Crystal	Symmetry	Functional	Remark	Result	measured
Cu2CdSiS4	Pmn21	B3LYP	-	calculated least direct gap 2.45 eV	band gap 2.45 eV (orthorhombic)
perovskite potassium cobalt fluoride	Pm-3m	revPBE	-	volume 15 Å³/atom	volume 13.49 Å³/atom (diffraction)
ZnB12O14(OH)10	P21/c	r2SCAN+rVV10	-	calculated band gap 6.4 eV	-
defect chalcopyrite ZnGa2Se4	I-4	DFT (PBE)	-	energy of formation -0.6 eV/atom	-
ScCu2	I4/mmm	revPBE	-	volume 16 Å³/atom	-
hcp holmium	-	B3LYP	perhaps far from converged in the k-mesh	elastic constant C33 69.2 GPa; elastic constant C44 25.7 GPa; elastic constant C66 29.1 GPa	C33 79.6 GPa (295 K, measured values compiled by Hearmon), C44 25.9 GPa (295 K, measured values compiled by Hearmon)
rock-salt hafnium carbide	Fm-3m	AM05	-	lattice constant a 4.606 Å	a = 4.648 Å (B1)
thenardite-type cadmium orthosilicate	-	HSEsol	-	energy of formation -2.0 eV/atom	-
chalcopyrite zinc tin arsenide	-	HSE06+D3	-	energy of formation -0.2 eV/atom	formation enthalpy -58.6 kJ/mol
monazite lanthanum phosphate	-	vdW-DF3-opt2	-	calculated band gap 4.7 eV	optical gap 8.0 eV (host exciton creation energy near 10 K)
K4Nb2S11	Pca21	r2SCAN+D3	-	lattice constant a 13.090 Å; lattice constant b 7.402 Å; lattice constant c 17.826 Å	a = 13.107, b = 7.471, c = 17.966 Å (293 K, diffraction, on the paper's own axes)
EuZn2P2	P-3m1	r2SCANh	-	lattice constant a 4.067 Å; lattice constant c 6.960 Å	a = 4.087 Å (trigonal CaAl2Si2-type, experimental lattice parameter from earlier work)
dicalcium nitride	R-3m	SCAN	-	isotropic shear modulus 16.2 GPa; isotropic Young's modulus 42.4 GPa; isotropic Poisson's ratio 0.307; elastic constant C11 109 GPa; elastic constant C12 29.7 GPa; elastic constant C13 5.5 GPa	-
C15 LaPt2	Fd-3m	revPBE+D3	-	net moment 0.0 μB/atom	-
AuTeI	P21/c	AM05	it relaxed far from the starting structure	energy of formation -0.1 eV/atom	-
orthorhombic copper zinc silicon sulfide	-	r2SCAN-L	-	volume 18 Å³/atom	volume 18.26 Å³/atom (296 K, diffraction)